Crystal; Space group; Case; Functional; Remark; Result; observed
Zn3Al2Te6; C2; -; r2SCAN; -; volume per atom 30.1 Å^3/atom; -
AgGaO2; Pna21; -; r2SCAN; -; ε∞ (r2SCAN) 4.77; -
CeZr7O16; P-4m2; -; Boltzmann equation in r2SCAN; -; "κph anisotropy ratio (max/min, 300 K, r2SCAN-BTE) 1.06; lattice contribution to the thermal conductivity along the least conducting axis at 300 K, calculated by solving the BTE with the r²SCAN functional 2.72 W/(m K); average frequency-normalised phonon linewidth at 300 K (Boltzmann transport, r2SCAN) 6.28 %; average lattice thermal conductivity at 300 K (r2SCAN) 2.82 W/(m K)"; -
antiperovskite La3PbC; -; (110) facet; r2SCAN; perhaps lowered by a distortion; γ_surf 0.83 J/m²; -
La2B3C2; Cmmm; (100) facet; r2SCAN; -; γ_surf 1.18 J/m²; -
SnVO4; Cmmm; -; r2SCAN+U; -; volume per atom 10.9 Å^3/atom; -
Sc2SiI2; R-3m; -; r2SCAN; -; incompressibility 21 GPa; -
Mg2VO3; P-3m1; -; r2SCAN; -; "G-modulus 126 GPa; elastic modulus 304 GPa"; -
CaYZn4; Immm; -; r2SCAN; -; "root-mean-square Fermi speed ⟨v_F²⟩^(1/2) 5.92 10⁵ m/s; a-axis plasma frequency 5.06 eV; plasma energy along the b direction 4.74 eV; c-axis plasma frequency 4.18 eV"; -
Ta3O2; Aem2; -; r2SCAN+rVV10; only rough, in a semimetal; principal plasma energy ratio ħω_p,mid/ħω_p,max 0.86; -
Y(OH)S; Pnma; -; r2SCAN; -; formation energy -2.23 eV per atom; -
YMoC2; Pnma; -; PBEsol; -; volume per atom 12.7 Å^3/atom; -
PbTi2O6; Pbcn; -; HSEsol; -; volume per atom 10.9 Å^3/atom; -
trigonal yttrium oxyfluoride; -; -; DD-r2SCANH with spin-orbit coupling; -; calculated E_gap 8.24 eV; band gap 7.2 eV (powder)
ScNbNi2Ge2; R3m; (01-12) facet, spin-restricted; r2SCAN; -; γ_surf 2.02 J/m²; -
luzonite Ga0.75Al0.25As; -; -; r2SCAN; -; "a-axis lattice thermal conductivity at 300 K (r2SCAN, phonon BTE) 35.59 W/(m K); b-axis κl at T = 300 K obtained by solving the BTE with the r²SCAN functional 35.59 W/(m K); lattice contribution to the c-axis thermal conductivity at 300 K from Boltzmann transport theory at the r2SCAN level 35.59 W/(m K); Λ50 at 300 K (phonon BTE, r2SCAN) 273.1 nm; mean κ_lat at 300 K with no phonon–isotope scattering (r2SCAN phonon BTE) 36.29 W/(m K); 4ph scattering rate Γ_4ph normalised by the total rate for heat-carrying modes at 300 K (BTE with r2SCAN force constants) 9.8 %"; -
Na2HgGeO4; I-4; -; r2SCAN, for one domain at 0 K; -; absolute value of the piezoelectric charge constant d33 along the c axis 0.0 pC/N; -
La2NiP2; P6_3/mmc; (10-12) facet, spin-restricted; r2SCAN; -; γ_surf 1.08 J/m²; -
orthorhombic germanium telluride; -; -; HSE06+D3; -; "calculated min. direct gap 0.73 eV; ρ 6.13 g/cm^3; energy relative to the most stable decomposition products 8 meV/atom"; GeTe (R3m): density 6.19 g/cm³ (298 K)
SrAs2P; P-1; -; r2SCAN; -; formation energy -0.72 eV per atom; -
ordered LiTa0.75Nb0.25O3; R3; -; HSE06; -; calculated E_gap 5.21 eV; LiTa0.75Nb0.25O3 (alloy, R3c): band gap 4.18 eV (diffuse reflectance)
CuPt2Se4; P2/m; -; HSE06; -; calculated min. direct gap 0.79 eV; -
Ti5Re4Al; P4/m; spin-orbit: if heavy; Ziman's formula (on r2SCAN's electron-phonon coupling, with PBEsol's spin-orbit correction); -; d ln ρe-ph/dT at T = 300 K (r2SCAN, SOC-corrected where applicable) 0.387 % per K; -
Th3Cu2Ge4; C2/m; -; the Boltzmann equation for a metal (r2SCAN, scaled by Ziman's formula, with PBEsol's spin-orbit correction); -; electrical resistivity due to phonon scattering at 77 K in the Ziman approximation, using r2SCAN with any correction for spin-orbit interaction 11.96 μΩ-cm; -